First-principles data

Q: What does r2SCAN meta-GGA give for CaMgSb2 (space group I4/mmm)?
A: The calculated energy band gap is 0.0 eV.

Q: What does rSCAN give for Ti2MoC2 (space group P-6m2) (remark: doubtful: it includes the strain energy of another functional's geometry)?
A: The E_form is -0.6 eV/atom.

Task: estimate the PBEsol+D3(BJ) result for CsNaTeSe (space group P3m1).
Answer: electron effective mass 0.37 m₀

Task: estimate the HSE06 hybrid DFT result for Nb2V3Mo (space group R-3m) (on the lattice of Nb2Cr3Mo).
Answer: N(E) within ~0.2 eV of E_F 0.384 states/eV per atom

Q: What does GLLB-SC give for cubic BaZrO3 (-1% equibiaxial strain in (110))?
A: The calculated energy band gap is 6.1 eV.
Experiment gives unstrained BaZrO3 (Pm-3m) a band gap of 4.93 eV (powder, diffuse reflectance).

Q: What does PBEsol+DMFT give for CoPtFe5 (space group R3m)?
A: The calculated energy band gap is 0.0 eV.

Q: What does rev-vdW-DF2 give for MgCN2 (space group R-3m) (-3% uniaxial deformation along [0001])?
A: The hole eff. mass (directional harmonic avg.) is 1.175 m₀, the strain energy per atom is 11.07 meV atom⁻¹ and the axial stress under uniaxial loading (tensile positive) is -10.43 GPa.

Q: What does r2SCAN meta-GGA give for HfTiNbGa (space group P4mm) (on the lattice of HfTiNbSn)?
A: The bulk modulus K is 87 GPa.

Q: What does MACE-MPA-0 (machine-learned potential) give for NbGeO4 (space group I-4) (remark: without LO-TO splitting)?
A: The highest-frequency Γ mode without LO–TO splitting is 588 cm-1.

Task: estimate the DFT (PBEsol) result for MoWAl10 (space group P312).
Answer: cell volume per atom 15 Å^3/atom

Q: What does r2SCAN meta-GGA give for Cs2RbVF6 (space group P-1)?
A: The net magnetization is 0.2 μ_B/atom.

Task: estimate the DFT-LDA result for Fe5Ga (space group C2/m) (without spin polarization).
Answer: N(E) within ~0.2 eV of E_F 1.437 states/eV per atom and energy relative to the ferromagnetically initialized state 6.46 meV per Fe atom

Q: What does r2SCAN+D3(BJ) give for PtTa2Te6 (space group C2/m) (at 2 GPa)?
A: The d_max from Te to its first coordination shell is 2.854 Å and the ΔV/V is -4.348 %.

Task: estimate the rSCAN result for W3Ta2MoAl2 (space group Pm) (remark: doubtful: it includes the strain energy of another functional's geometry).
Answer: E_form -0.2 eV/atom

Q: What does HISS give for Cr2TaNbC4 (space group Imma) (Imma order with 46% unlike pairs)?
A: The calculated energy band gap is 0.0 eV.

Task: estimate the r2SCAN+rVV10 result for CdMgSeTe (space group R3m).
Answer: hole eff. mass (directional harmonic avg.) 0.310 m₀

Q: What does PET-OMat-S (machine-learned potential) give for AlTaNi2 (space group P4/mmm)?
A: The E_form is -0.4 eV/atom.

Q: What does r2SCAN meta-GGA give for Rb3K2LiSb2 (space group R-3m)?
A: The cell volume per atom is 40 Å^3/atom.

Q: What does DD-r2SCANH give for NaAgSe (space group Cmme)?
A: The calculated minimum direct band gap is 3.974 eV.

Q: What does HSE12 give for La4TaAs2Te (space group P2/m) (remark: without LO-TO splitting)?
A: The highest-frequency Γ mode without LO–TO splitting is 180 cm-1.

Task: estimate the MS0 result for Al8Sb7As (space group Fmm2).
Answer: hole eff. mass (directional harmonic avg.) 0.225 m₀

Q: What does HSE06 hybrid DFT give for K2MgCl2I2 (space group I4/mmm) (P = 1.5 GPa)?
A: The calculated energy band gap is 4.9 eV.

Task: estimate the DFT (PBEsol) result for TiC (space group P-6m2) (in the WC lattice).
Answer: N(E) within ~0.2 eV of E_F 0.222 states/eV per atom, ⟨v_F⟩ 2.805 10⁵ m/s, C13 129.0 GPa, C33 531.2 GPa and C44 -60.01 GPa

Task: estimate the r2SCAN meta-GGA result for VTl2F4 (space group I4/mmm).
Answer: lattice constant a 4.138 Å, lattice constant c 13.95 Å, ρ 7.448 g cm⁻³, average nearest-neighbor distance 2.277 Å, shortest V–X distance (X in the first shell) 2.069 Å and d_max from V to its first coordination shell 2.070 Å